Formula & Space group & Case & observed & Functional & Remark & Calculated band gap [eV] \\
\hline
ordered MgSe$_{0.5}$S$_{0.5}$ & P4/mmm & - & - & revPBE & - & 2.30 \\
MoSSe & P-3m1 & -4.5% biaxial strain in the (0001) plane, other dimensions held & MoSSe (P3m1): band gap = 1.96 eV (film, 1 layer, 13 K, scanning tunnelling spectroscopy) & GW (G₀W₀@PBE) & doubtful & 1.07 \\
Ba2ZrSnO6 & P4/mmm & +1.5% uniaxial strain along [001] & unstrained BaZr0.5Sn0.5O3 (alloy, Pm-3m): band gap = 4.2 eV (UV-vis diffuse reflectance at room temperature) & DFT (PBEsol) & - & 2.17 \\
Ba$_{2}$O$_{6}$SnTi & Pmm2 & (100) biaxial strain, ε = -1.2% & - & GLLB-SC & - & 3.93 \\
yttrium nitride (YN) & Fm$\bar{3}$m & using the LaN cell parameters & - & PBE0 & - & 2.04 \\
vanadium(III) oxychloride (VOCl) & Pmmn & (001) biaxial strain, ε = +2.25% & unstrained VOCl (Pmmn): band gap = 2.1 eV & HSE06+D3(BJ) & - & 2.49 \\
Ba2ZrTiO6 & Pmm2 & - & Ba2ZrTiO6 (alloy, Pm-3m): band gap = 3.3 eV (diffuse reflectance) & r2SCAN+rVV10 & - & 2.72 \\
CdMg$_{2}$O$_{6}$Zn$_{3}$ & P3m1 & +2.4% (11$\bar{2}$0) biaxial strain, out-of-plane dimension fixed & - & HSE03 & - & 2.46 \\